Simulation summary

formula  space group  case  experiment  method  result
β-Si₃N₄  -  Si-site P  -  the study of a defect (r²SCAN, against HSE06's band edges)  defect formation energy at mid-gap under the most favorable growth conditions 1.33 eV
CdCaO₂  Pnma  -  Cd0.5Ca0.5O (alloy, Fm-3m): optical gap 2.83 eV  HSE06  calculated direct band gap 2.12 eV; calculated band gap in the presence of spin-orbit coupling 2.03 eV
ZnSrCl₄  I4₁/a  -  -  the study of doping limits (r²SCAN, against HSE06's band edges)  n-type doping limit below the CBM 1.55 eV
CuIr₂  P3̄m1  -  -  r2SCAN  volume 13.5 Å³/atom
SnMnCaO₄  Imma  neutral O monovacancy  -  r²SCAN+U  vacancy-induced change in total magnetic moment 0.00 μB
(101̄4) RuMnBa₂O₆ surface  R3̄m  -  -  r2SCAN  surface formation energy 1.10 J/m^2
In2(CN2)3  R-3c  -  -  r2SCAN  volume 14.1 Å³/atom
(111) MgF₂ surface  Pa3̄  -  -  r²SCAN+rVV10  surface formation energy 0.83 J/m^2
Pd₂BiTe₂  P6₃/mmc  -  -  r²SCAN+rVV10  bulk modulus 59 GPa
Hf₅Al₂N₃  R3̄m  face: (0 0 1)  -  r2SCAN  surface energy of the most stable (001) termination 1.97 J/m^2; work function Φ of the (001) surface (lowest-energy termination) 3.99 eV
In₂MgN₂  R3̄m  Li interstitial defect  -  the study of a defect (r²SCAN, against HSE06's band edges)  defect formation energy at mid-gap under the most favorable growth conditions 0.99 eV; midgap interstitial formation energy E_form relative to the elemental phase 0.06 eV
(110) Sn₂TiO₆ surface  P4̄2₁m  -  -  r2SCAN  r²SCAN adsorption energy E_ads of molecularly adsorbed H₂ -0.20 eV
(103) Th₂LaAs₃ surface  Immm  -  -  r²SCAN+rVV10  surface formation energy 0.99 J/m^2
fergusonite LaNbO4  C2/c  -  volume 13.85 Å³/atom (diffraction)  r²SCAN+rVV10  volume 13.8 Å³/atom
CuRu₁₅B₂₄  P3m1  -  -  r2SCAN  net magnetic moment μ 0.00 μ_B/atom
La3Pd4As4  Immm  -  -  r2SCAN  density 8.11 g/cm^3; energy above the convex hull of competing phases 35 meV atom⁻¹; cohesive energy per atom 4.80 eV per atom; electronic DOS g(EF) 0.35 per eV per atom
(041) SnCo₅Fe₂ surface  Pbam  -  -  r2SCAN  E_vac − EF 4.71 eV
(100) Ga₂LiAsSe₂ surface  I4̄m2  -  -  r²SCAN+rVV10  surface formation energy 0.69 J/m^2
Cd31MnSe32  P-1  -  -  r2SCAN  formation energy from the elements -0.67 eV per atom
(001) PdMg₂La surface  Cmcm  -  -  RPA, on RPBE's structures  ΔE_ads of CO at the RPA level -0.96 eV
Ti₆CO₂  P3̄1m  Al interstitial defect  -  r2SCAN  difference in total cell magnetic moment (with minus without one interstitial Al atom) 0.00 μB
AlInO₃  P6₃/mmc  -  -  HSE06  calculated direct band gap 4.44 eV; density 5.83 g/cm^3; energy above the convex hull of competing phases 36 meV atom⁻¹
Cu2CdGeS4  I-42m  neutral Cu vacancy  -  r2SCAN  vacancy-induced change in total magnetic moment 0.00 μB
Fe8Al  R-3  (3-1-21) surface  -  r2SCAN  E_vac − EF 3.99 eV